Computed values

Crystal, Symmetry, System, measured, Method, Result
hexagonal Zn3PdY3Si2, P-62m, "(10-10) face, 5.9 Å thick", -, r2SCAN+SOC, calculated energy band gap 0.00 eV
tetragonal AlGa2AgLa, I-4m2, "(100) face, 8.5 Å thick", -, hybrid DFT (HSE06), DOS within ~0.2 eV of E_F 0.335 states/eV per atom
Zr5Ni2, C2/c, "(100) surface, 7.6 Å film", -, r2SCAN+rVV10, DOS within ~0.2 eV of E_F 0.812 states/eV per atom
ReMoTaS6, -, two-dimensional (2D) nanosheet, -, DFT-PBEsol, valence band maximum below the vacuum level 5.59 eV
trigonal Pd2ZrO6, P-31m, -, -, r2SCAN+D3(BJ), average volume per atom 11.2 Å³/atom
orthorhombic GeO2, Ama2, "Ge-site Bi (BiGe), 1 out of 12", "undoped GeO2 (rutile, P42/mnm): band gap = 4.68 eV (10 K, optical absorption)", hybrid DFT (HSE06), calculated largest E_g near the Fermi energy 2.395 eV; calculated energy gap between occupied and unoccupied states 1.720 eV; net spin magnetic moment per cell 1 Bohr magnetons; largest atomic spin magnetic moment 0.291 Bohr magnetons
tetragonal AlHg2AgSe4, I-42m, "(100) face, 6.0 Å thick", -, DFT-PBEsol, surface energy 0.35 J m-2
hexagonal In3NiRh2Mg3, P-62m, "(10-10) face, 6.5 Å thick", -, DFT (r2SCAN), DOS within ~0.2 eV of E_F 0.470 states/eV per atom
Sr2Sb2O2Se3, C2/m, -, "Sr2Sb2O2Se3 (P21/c): optical gap = 1.72 eV (at an unstated temperature, by diffuse reflectance, on a powder)", hybrid DFT (HSE06), calculated energy band gap 1.17 eV
cubic Zn2AuTi, F-43m, -, -, DFT (LDA), DOS within ~0.2 eV of E_F 0.513 states/eV per atom; average v_F 3.926 10⁵ m/s
orthorhombic VWTa2S8, Pmm2, "S-site Cl (Cl_{S}) (next to 1 Ta and 2 V), 1 out of 16", -, r2SCAN+D3(BJ), DOS within ~0.4 eV of E_F 0.348 states/eV per atom; spin polarization around the Fermi energy -29.92 %; net spin magnetic moment per cell 3.07 Bohr magnetons; largest atomic spin magnetic moment 1.153 Bohr magnetons
antifluorite Li2O, -, "Li-site Sn (SnLi), 1 out of 16", -, DFT (r2SCAN), substitutional energy 6.23 eV